Cs2TiF6 (P-3m1): theory against experiment

Volume. Experiment gives 18.59 Å³/atom (295 K, diffraction). Calculations give 17.46 Å³/atom with vdW-DF-C09, 16.72 Å³/atom with LDA, 19.86 Å³/atom with PBE, 17.98 Å³/atom with WC, 18.45 Å³/atom with r²SCAN, 19.68 Å³/atom with SevenNet-0 (machine-learned potential), 19.25 Å³/atom with mBEEF, 19.35 Å³/atom with HSE06, 18.12 Å³/atom with HSEsol, 18.12 Å³/atom with PBEsol, 20.12 Å³/atom with MACE-MPA-0 (machine-learned potential), 19.74 Å³/atom with PET-OMat-S (machine-learned potential), 17.75 Å³/atom with r2SCAN+rVV10 and 21.09 Å³/atom with revPBE0+SOC.

Density. Experiment gives 4.1 g/cm³. Calculations give 4.35 g/cm³ with HSEsol, 4.44 g/cm³ with r2SCAN+rVV10, 4.761 g/cm³ with LDA, 4.08 g/cm³ with HSE06, 3.95 g/cm³ with PBE, 4.339 g/cm³ with PBEsol and 4.28 g/cm³ with r²SCAN.

Lattice constant c. Measurements give 5.004 Å (295 K, X-ray diffraction) and 4.96 Å (hexagonal, X-ray diffraction). Calculations give 4.954 Å with r²SCAN, 4.996 Å with PBEsol, 4.753 Å with LDA and 5.192 Å with PBE.

Lattice constant a. Experiment gives 6.15 Å (hexagonal, X-ray diffraction) and 6.213 Å (295 K, X-ray diffraction). Calculations give 6.304 Å with PBE, 6.206 Å with r²SCAN, 6.019 Å with LDA and 6.15 Å with PBEsol.